DFT results

With HSE06 hybrid DFT, we obtain for RbCuScF₆ (P312, no. 149) a magnetic moment per atom of 0.11 Bohr magnetons per atom.

With r2SCAN meta-GGA, we obtain for Hf₅Sb₄ (I4/m, no. 87) (cell parameters taken from Hf₅Bi₄) a D(E) averaged from about 0.2 eV below to about 0.2 eV above EF of 0.859 states/eV per atom.

Calculations on NpMn2Ge2 (I4/mmm) with PBEsol+SOC (remark: not the ground state) yield a magnetic moment per atom of 1.35 Bohr magnetons per atom.

Calculations on Ta₂Co (I4/mcm, no. 140) (-1% isotropic strain within the (110) plane) with r2SCAN meta-GGA yield an a of 6.088 Å, a unit cell dimension c of 4.918 Å, a ρ_calc of 15.34 g/cm³, a mean nearest-neighbor separation of 2.549 Å, a shortest Co nearest-neighbour distance of 2.459 Å and a longest Co bond length in the first coordination shell of 2.609 Å. As measured, unstrained Ta2Co (I4/mcm) has a = 6.116, c = 4.969 Å (diffraction).

Calculations on CoPt₂Ge₄ (C2/m, no. 12) with r2SCAN meta-GGA yield an a of 11.99 Å, a lattice constant b of 3.383 Å, a unit cell dimension c of 6.192 Å, a ρ_calc of 10.99 g/cm³, a mean nearest-neighbor separation of 2.427 Å and a β (conventional cell) of 117.2 deg.

With DFT (PBEsol), we obtain for Ru12AlSi3 (P4/mmm) (on the lattice of Ni12AlSi3) an incompressibility of 730 GPa.

Calculations on Sc₂Pt₉Ga (P4/mmm, no. 123) with DFT-LDA yield a V/N of 15.0 Å^3/atom.

With PET-MAD-S 1.6+D3(BJ) (machine-learned potential), we obtain for CSe₂ (P4₂/mnm, no. 136) (1.5 GPa) a Voigt–Reuss–Hill shear modulus of 4.51 GPa, a modulus of elasticity (Hill average) of 12.24 GPa, an elastic stiffness c11 of 16.27 GPa, an elastic stiffness c12 of 11.83 GPa, an elastic stiffness c13 of 13.76 GPa and an elastic stiffness c33 of 19.61 GPa.